Calculated properties

| Formula | Symmetry | System | Theory | Remark | Result | observed |
|---|---|---|---|---|---|---|
| 6H-SiC | P63mc | +1.8% shear strain between [11-20] and [0001] | SevenNet-l3i5 (machine-learned potential) | - | energy relative to the unstrained structure 1.136 meV/atom; shear component of the stress tensor 1.925 GPa | - |
| Lu2ScAlO6 | I4/m | under 16 GPa | r2SCAN | - | unit-cell edge length a 5.214 Å; length of lattice vector c 7.507 Å; density ρ 8.427 g/cm^3; average distance from each atom to its closest neighbor 1.926 Å; shortest O–X distance (X in the first shell) 1.792 Å; maximum first-shell O–neighbour separation r_max 2.271 Å | - |
| Ca2BiBr | P-6m2 | - | PBE | - | density ρ 4.457 g/cm^3; average distance from each atom to its closest neighbor 3.206 Å; unit-cell edge length a 4.536 Å; length of lattice vector c 7.717 Å; avg. NN distance at the Ca site (7 neighbors) 3.294 Å | - |
| WMoSe2Te2 | P3m1 | at 1.5 GPa | optB88-vdW | - | electron effective mass 0.45 m0 | - |
| SnGe2O6 | C2 | - | SevenNet-l3i5 (machine-learned potential) | - | average volume per atom 15.6 Å3/atom | - |
| MnCoPd3Pt3 | P-4m2 | at the lattice parameters of MnCoPd3Ni3 | r2SCAN | - | electronic DOS in a window of about ±0.2 eV centered on the Fermi energy 0.766 states/eV per atom; spin polarization near the Fermi level -11.25 %; maximum spin magnetic moment on a single atom 3.834 μB | - |
| Ru3IrO8 | C2/m | (001)-plane biaxial strain: +1.5% | BLYP | - | average volume per atom 11.2 Å3/atom | - |
| InCrF4 | P-43m | - | PBEsol | doubtful | maximum spin magnetic moment on a single atom 2.296 μB | - |
| ZnTiWO6 | Cm | uniaxially strained by +2% along [100], zero transverse strain | PBE | doubtful | electron effective mass 1.57 m0 | - |
| β-CoAl | - | uniaxial strain ε = +2% along [111] | EAM (force field) | - | minimum optical phonon frequency ω_min at the Γ point (imaginary modes negative) 334.1 cm⁻¹ | - |
| Si2C3 | R3m | - | PBEsol | - | unit-cell edge length a 2.804 Å; length of lattice vector c 41.21 Å; density ρ 3.275 g/cm^3; average distance from each atom to its closest neighbor 1.737 Å | - |
| YSc2AlN4 | Fmmm | - | PET-OMat-S (machine-learned potential) | - | VRH shear modulus G 131.2 GPa; VRH Young's modulus 318.7 GPa; largest normal-mode wavenumber at the simulation cell's Brillouin-zone center 671.8 cm⁻¹; ΔE relative to the Pmm2 configuration 1.222 meV/atom | - |
| MoSiC2 | P3m1 | - | PW91 | - | average volume per atom 11.8 Å3/atom | - |
| WMo6C7 | P-6m2 | (11-20)-plane biaxial strain: +1.6% | PBEsol | - | electronic DOS in a window of about ±0.4 eV centered on the Fermi energy 0.215 states/eV per atom; energy relative to the unstrained structure 12.94 meV/atom; mean in-plane stress (negative in compression) 12.81 GPa | - |
| Mo2Ni | Fm-3m | under 3 GPa | PBE | - | electronic DOS in a window of about ±0.2 eV centered on the Fermi energy 1.230 states/eV per atom; average Fermi velocity 3.632 10⁵ m/s | - |
| NaSrIn3P4 | P-43m | - | MACE-MPA-0+D3(BJ) (machine-learned potential) | - | E_form -0.27 eV per atom | - |
| ordered Mg0.5Cd0.5S | R-3m | (0001)-plane biaxial strain: +0.75% | PET-OMat-S (machine-learned potential) | - | average volume per atom 19.6 Å3/atom | - |
| Hf5Ge3 | P6_3/mcm | - | PBE | - | average volume per atom 19.3 Å3/atom | - |
| ScSbTe3 | P3m1 | - | PET-OMAD-S+D3(BJ) (machine-learned potential) | - | minimum optical phonon frequency ω_min at the Γ point (imaginary modes negative) 17.76 cm⁻¹ | - |
| Li2RhPtGa4 | R-3m | - | r2SCAN | - | average volume per atom 13.9 Å3/atom | - |
| BiMnO2S | P4mm | - | MACE-MPA-0 (machine-learned potential) | doubtful: it relaxed to a cell whose proportions differ from the given one's by over 8%; without LO-TO splitting | top zone-centre optical mode 502 cm⁻¹ | - |
| rock salt KF | - | uniaxially strained by +2% along [001], zero transverse strain | PBE+D3(BJ) | - | ε(0) 6.3 | unstrained KF (Fm-3m): static permittivity = 5.5 (table mostly at 300 K) |
| A-type Gd2O3 | - | uniaxially strained by +2.4% along [0001], zero transverse strain | PBE | - | magnetic moment 2.80 μ_B/atom | - |
| β-Si3N4 | - | uniaxial strain ε = +2.25% along [0001] | non-SCC DFTB (tight binding) | without LO-TO splitting | top zone-centre optical mode 1119 cm⁻¹ | unstrained Si3N4 (P63/m): highest zone-centre phonon = 1047 cm⁻¹ (Raman) |